DFT results

[DFT (r2SCAN)] double perovskite Ba2NaO6Os: largest atomic moment = 0.44 μB, magnetisation = 0.08 T, size of the spin polarisation at Fermi level = 97 %, lead of parallel spins over the best other order = 11.8 meV per magnetic atom [measured: net moment = 0.02 μB/atom (in a saturating field, roughly, the net moment of a canted antiferromagnet, at a low temperature, by magnetisation measurements, on a single crystal)]
[DFT (r2SCAN)] Th-Ni-Cu-In compound Th3Ni2CuIn3 [P-62m, hexagonal]: calculated band gap = 0.00 eV
[rev-vdW-DF2] Cl2O2S [Fdd2, orthorhombic]: formation energy = -0.80 eV/atom
[r2SCAN+rVV10] BLi4N5 [P4/mmm, tetragonal]: static dielectric constant = 5.8
[DFT (r2SCAN)] Ni2SnS4 (nickel tin sulfide) [Cmmm, orthorhombic]: largest atomic moment = 1.31 μB, magnetisation = 0.00 T, lead of parallel spins over the best other order = -317 meV per magnetic atom
[hybrid DFT (HSE06)] BaHgSe2 (barium mercury selenide) [Pmc2_1, orthorhombic]: calculated band gap = 1.60 eV [measured: band gap = 1.56 eV (optical diffuse reflectance spectroscopy)]
[DFT (r2SCAN)] NaO8Sb3 [P2, monoclinic]: density = 6.12 g/cm³, energy above competing phases = 22 meV/atom, cohesive energy = 4.20 eV/atom
[hybrid DFT (HSE06)] Ra3BiO3Br3 [R3m]: calculated band gap = 5.04 eV